| crystal | space group | case | method | remark | top zone-centre optical mode [cm^-1] | experiment |
|---|---|---|---|---|---|---|
| titanium diselenide | - | 2D slab | PBE | without LO-TO splitting | 295 | - |
| cubic gadolinium nitride | Fm3̄m, No. 225 | pressurized to 8 GPa | SevenNet-l3i5 (machine-learned potential) | without LO-TO splitting | 244 | - |
| wurtzite zinc oxide | P6₃mc, No. 186 | - | PW91 | without LO-TO splitting | 539 | highest zone-centre phonon 551.7 cm⁻¹ (single crystal, 10 K, inelastic neutron scattering) |
| orthorhombic ordered W₀.₅Mo₀.₅Se₂ | Pmmn, No. 59 | -4.5% strain along the [001] axis, no transverse cell relaxation | PET-OMAD-S+D3(BJ) (machine-learned potential) | without LO-TO splitting | 357 | - |
| TlGaSeTe | P-6m2 | - | PBE+D3(BJ) | without LO-TO splitting | 280 | - |
| antiperovskite Sc₃AlC | Pm3̄m, No. 221 | - | PET-OMat-S (machine-learned potential) | without LO-TO splitting | 443 | - |
| Hf2N2S | P-3m1 | - | PBEsol | without LO-TO splitting | 627 | - |
| rhombohedral Al2 N7 Sc5 | R3̄m, No. 166 | - | PET-OMat-S (machine-learned potential) | without LO-TO splitting | 686 | - |
| orthorhombic Hf1 O4 Sn1 | Cmmm, No. 65 | - | LDA | without LO-TO splitting | 781 | - |
| zinc-blende ZnS | F-43m | +0.5% uniaxial strain along [110] | PBE | without LO-TO splitting | 261 | unstrained ZnS (F-43m): highest zone-centre phonon 277 cm⁻¹ (Raman scattering at room temperature) |
| tetragonal Co2 P2 Ti1 Zr1 | P4̄m2, No. 115 | - | BLYP | without LO-TO splitting | 348 | - |
| monoclinic H2 K1 Li1 O2 | C2, No. 5 | - | PBE+D3(BJ) | without LO-TO splitting | 3700 | - |
| trigonal B1 N2 Sc1 | P3m1, No. 156 | - | MACE-MPA-0 (machine-learned potential) | without LO-TO splitting | 959 | - |
| cubic Si1 Ti1 | Fm3̄m, No. 225 | (001) biaxial strain, ε = -1.5% | r2SCAN | without LO-TO splitting | 426 | - |
| Mg2SO | P4/mmm | - | PBEsol | without LO-TO splitting | 483 | - |
| rocksalt titanium nitride | Fm3̄m, No. 225 | - | PBE | without LO-TO splitting | 508 | - |